Simulation summary

formula	space group	case	functional	remark	result	measured
cubic RhCuGa2	Fm-3m	-	r²SCAN	-	ΔE_f -0.33 eV atom⁻¹	-
monoclinic Li11Mg2Ga5Al6O24	C2/m	-	r²SCAN	-	shear modulus 103 GPa; tensile modulus 252 GPa	-
orthorhombic LiZn2AlS4	Pmn21	P substituting for S (P(S))	the study of a defect (r2SCAN, against HSE06's band edges)	-	defect formation energy at mid-gap under the most favorable growth conditions 1.10 eV	-
Cs8Hf2Zr2Ti11GeO35Te	P1	-	r²SCAN	-	shear modulus 28 GPa; tensile modulus 70 GPa	-
CsTiTa2W8Si22N44	Pm	-	r²SCAN	-	theoretical band gap E_g 0.00 eV	-
triclinic CuO	P-1	-	r2SCAN+U+rVV10	-	bulk elastic modulus 132 GPa	-
SrLa23V7BO48	Pm	-	HSE	-	ΔE_f -3.31 eV atom⁻¹	-
orthorhombic BeSiN2	Pna21	-	r²SCAN	-	electron DOS mass 0.78 m_0; DOS effective mass m_d* for holes 2.50 m_0; minimum CB to CB+1 separation ΔE_min around the CBM 0.22 eV; minimum directional electron effective mass 0.36 m_0; electron effective mass in the heaviest direction 0.60 m_0; energy separation between the CBM and the opposite-spin conduction band edge 0.00 eV	-
Ti4PdZn	P4/mmm	neutral Zn vacancy, Zn-rich	r2SCAN+rVV10	-	formation energy E_f 1.85 eV	-
tetragonal CdIn2SnAs4	I-42m	-	HSE	-	theoretical E_g^dir 0.34 eV; theoretical band gap with SOC 0.24 eV	-
rhombohedral Hf8N8Te9	R-3m	-	r²SCAN	-	magnetic moment per atom 0.00 μ_B/atom	-
hexagonal V3Se4	P63/m	(11-20) facet	GGA-PBEsol	-	vacuum work function 4.72 eV	-
trigonal Mn7Pt2I14	P-3	(0001) facet	r2SCAN+U+rVV10	-	IP 5.74 eV	-
orthorhombic CsPt5PbTe2	Cmmm	-	r²SCAN	with spin-orbit coupling	E_compound − E_competing phases 84 meV per atom	-
orthorhombic Na5PS4Br2	Amm2	-	r2SCAN+rVV10	-	ΔE_f -1.25 eV atom⁻¹	-
tetragonal SiC	I4cm	-	G0W0 with the Wannier-Mott model (from r2SCAN)	estimated for the indirect exciton, with the direct one at 3.94 eV, and with the binding by the Wannier-Mott model	theoretical optical band gap (G0W0-BSE) 3.54 eV	SiC (6H, P63mc): band gap = 3.0 eV (indirect)
monoclinic TiSi5O12	C2	H interstitial (H(i))	r2SCAN, against HSE06's band edges	-	defect donor level below the conduction band edge 1.73 eV; depth of the defect's deepest level from the nearer band edge 1.73 eV; E_A − E_V 4.95 eV; formation energy of H_i⁺ at the VBM relative to H2 gas -2.45 eV	-
orthorhombic Au7Al4S10	Ibam	-	RPBE	on (010)	potential of zero charge (RPBE) 0.40 V; electrochemical double layer capacitance per unit area at the RPBE level 11.1 μF/cm²	-
triclinic ZnFe2(SeO4)4	P-1	-	r2SCAN+U	-	ρ 3.44 g/cm³; E_compound − E_competing phases 37 meV per atom	-
Sr2PaN3	Fddd	-	HSE	-	theoretical E_g^dir 2.37 eV; theoretical band gap with SOC 2.21 eV	-
orthorhombic Bi2Ti2O7	Ima2	-	r²SCAN	-	ρ 7.25 g/cm³; E_compound − E_competing phases 18 meV per atom; cohesive energy E_c 5.49 eV atom⁻¹	-
tetragonal MgGeN2	I-42d	-	r²SCAN	-	ΔE_f -0.71 eV atom⁻¹	-
PdTl2	I4/mcm	-	r²SCAN	-	mean atomic volume 22.5 A^3/atom	volume = 21.58 Å³/atom (diffraction)
monoclinic Y5Bi2InS12	C2/c	(11-1) facet	r²SCAN	-	IP 6.01 eV	-